First-principles data

## BiPdTe [P213]
r2SCAN, from the optical spectrum results
Drude plasma frequency: 3.44 eV

## La1 Sr2 Te3 [I4/mmm]
r²SCAN results
formation energy: -1.94 eV/atom

## K2NiF4-type Ba₂SnO₄
r2SCAN+rVV10 results
theoretical Kane energy E_P of the lowest direct interband transition: 2.35 eV

## Ba2 Br6 Hg1 [R3̄]
r²SCAN results
theoretical Kane energy E_P of the lowest direct interband transition: 0.00 eV

## Li2ZrMoO6 [R3]
HSE results
theoretical E_gap: 4.20 eV

## Lu1 Na1 O2 [R3̄m]
HSE results
theoretical smallest direct gap: 5.59 eV

## Li1 Rh2 Sn1 [Fm3̄m]
GGA-PBEsol results
net spin moment: 0.00 μ_B/atom

## Ca3 O7 Si2 [P2₁/c]
r²SCAN results
net spin moment: 0.00 μ_B/atom

## ordered Hg₀.₅Cd₀.₅I₂ [P4̄m2]
rev-vdW-DF2 results
formation energy: -0.40 eV/atom

## Ga1 Se3 Y1 [Cmc2₁]
HSE06+D3 results
average volume per atom: 26.2 A^3/atom

## K1 Li1 Na1 P1 [P3̄m1]
HSE results
theoretical smallest direct gap: 1.26 eV

## Hg2 Mo3 Te3 [Cmcm]
r2SCAN+rVV10 results
formation energy: -0.19 eV/atom

## Ge1 Mn1 Pt1 [P6̄2m]
r²SCAN results
remark: the magnetic order is undecided
site magnetic moment (max.): 3.97 μ_B
magnetization: 0.00 T
magnitude of the spin polarisation P at the Fermi energy: 0.0 %
ferromagnetic stabilization energy relative to the lowest competing magnetic order: -2 meV per magnetic atom
experiment: Ge1 Mn1 Pt1 (P-62c): saturation moment per atom = 1.1 μB (powder, 1.8 K, SQUID magnetometry)

## CsCl-type YAu
r2SCAN, for the best-conducting or the mean polarisation results
lowest plasmon energy for the most conductive or the average polarisation: 11.09 eV

## B1 Be1 Hf1 [P6̄m2]
linear response in PBEsol results
electron-phonon interaction constant λ: 0.36

## K1 P2 Rh2 [I4/mmm]
r²SCAN results
D_calc: 5.09 g/cm3
decomposition energy (negative if stable): -99 meV atom⁻¹
cohesive energy (E_coh): 4.55 eV/atom
DOS at the Fermi level: 0.27 per eV per atom

## Ni3 O6 Zn1 [R3]
r2SCAN+U results
site magnetic moment (max.): 1.59 μ_B
magnetization: 0.25 T
ferromagnetic stabilization energy relative to the lowest competing magnetic order: 10 meV per magnetic atom

## Br2 Ca3 Cu2 O4 [I4/mmm]
rev-vdW-DF2 results
theoretical E_gap: 0.00 eV

## Ga2 Mg6 Ni1 [P6̄2m], no spin
r²SCAN results
average volume per atom: 18.5 A^3/atom

## Ce1 N2 Se1 Zr1 [P3m1], temperature: 300
r²SCAN results
largest principal value of the r2SCAN BTE lattice thermal conductivity tensor at room temperature: 11.16 W/(m K)
smallest eigenvalue of the κ_L tensor at room temperature (r2SCAN-BTE): 6.92 W/(m K)
ratio of κ_L in the most conductive direction to that in the least conductive at room temperature (Boltzmann transport, r²SCAN): 1.61
isotopically pure average lattice thermal conductivity at room temperature (r2SCAN, BTE): 10.14 W/(m K)
mean phonon Γ/ω at room temperature (r2SCAN BTE): 1.4 %
relative coherence contribution to the lattice thermal conductivity at room temperature (BTE, r2SCAN): 1 %

## Al1 Ni1 Y1 [P6̄2m]
r²SCAN results
D_calc: 5.35 g/cm3
decomposition energy (negative if stable): 8 meV atom⁻¹
cohesive energy (E_coh): 4.71 eV/atom
DOS at the Fermi level: 0.78 per eV per atom

## ScCo2Si2 [I4/mmm]
phonons alone in PBEsol, at 300 K results
electron λ_mfp(300 K): 9.1 nm

## Al2 Li1 Sb1 Se2 [I4̄m2]
r2SCAN+rVV10 results
D_calc: 3.79 g/cm3
decomposition energy (negative if stable): 69 meV atom⁻¹
cohesive energy (E_coh): 3.73 eV/atom

## Os1 Sb1 Ta1 [F4̄3m]
a learned potential, at 300 K with vibrations, on a structure that the potential relaxed and DFT didn't results
mean atomic volume at room temperature from a machine-learned force field with lattice vibrations: 19.67 A^3/atom

## Na2AgSb [Cmcm]
r2SCAN+rVV10 results
frequency of the softest optical mode at the Brillouin-zone center: 50 cm^-1
max. Gamma-point phonon frequency (incl. LO/TO splitting): 218 cm^-1
mean polar phonon frequency: 116 cm^-1

## Co2 Cr1 O6 [P3̄1m]
r²SCAN results
net spin moment: 0.00 μ_B/atom

## Ba1 Br5 Sc1 [C2/c]
DD-r2SCANH with spin-orbit coupling results
smallest vertical gap relative to the band gap E_g, both from DD-r2SCANH: 0.00 eV

## Cs2 Mg1 O4 Si1 [I4̄]
r²SCAN results
optical dielectric constant calculated with r2SCAN: 2.96

## Ba1 K2 Na2 Sb2 [P6̄m2]
HSE results
theoretical smallest direct gap: 1.29 eV

## C4 Y1 [Cmcm]
anisotropic Eliashberg theory in r2SCAN results
Tc within anisotropic Migdal-Eliashberg theory at the r2SCAN level: 0.5 K

## SrPd2Al2 [I4/mmm]
GGA-PBEsol results
D_calc: 5.87 g/cm3
DOS at the Fermi level: 0.56 per eV per atom

## Li4CaSn4Te7 [P-3m1]
r2SCAN+rVV10 with independent particles and HSE06's gap, where absorption reaches 1 per μm results
photon energy at which the absorption coefficient reaches 1 μm⁻¹: 1.27 eV